DFT results

According to bond-order (force field), a (110) slab of ordered Cd$_{0.5}$Zn$_{0.5}$Te (I$\bar{4}$2d) (thickness t = 11.1 Å) has a surface energy σ of 0.65 J/m².

According to PET-OMat-S (machine-learned potential), a (100) slab of CuCo (C2/m) (thickness t = 16.2 Å) has a surface energy σ of 1.76 J/m².

According to DFT-PBEsol, bismuth incorporated on the tin sublattice (BiSn) (site 1 of 2) in Pb$_3$Sn$_2$Ge$_5$ (R3m) (25% Bi-doped) has an average DOS within approximately ±0.4 eV of the Fermi level of 0.205 states/eV per atom.

At the DFT-PBE level, ZrGe2Si3N8 (Pm) shows a mean Ge–neighbor distance (4 nearest neighbors) of 1.865 Å and a mean Zr–neighbor distance (4 nearest neighbors) of 2.012 Å.

At the WC level, GaB$_3$P$_4$ (P$\bar{4}$3m) shows a mean atomic volume of 13.7 Å³ per atom.

At the MACE-MPA-0 (machine-learned potential) level, a neutral antimony antisite on the germanium site (SbGe) in GeBi$_2$Sb$_2$Te$_7$ (P3m1) (48-atom supercell, referenced to the pure elements) (remark: doubtful: it includes the strain energy of another functional's geometry) shows an E$_{form}$ of 0.02 eV.

According to PBE+D3(BJ), CdTeMoO$_6$ (P$\bar{4}$2$_1$m) has a mean atomic volume of 14.2 Å³ per atom. When CdTeMoO6 (P-421m) is measured, the volume is 14.07 Å³/atom (293 K, diffraction).

At the DFT (LDA) level, a (010) slab of AlBN$_2$ (Pmc2$_1$) (thickness t = 10.0 Å) shows a CBM depth below vacuum of 3.37 eV.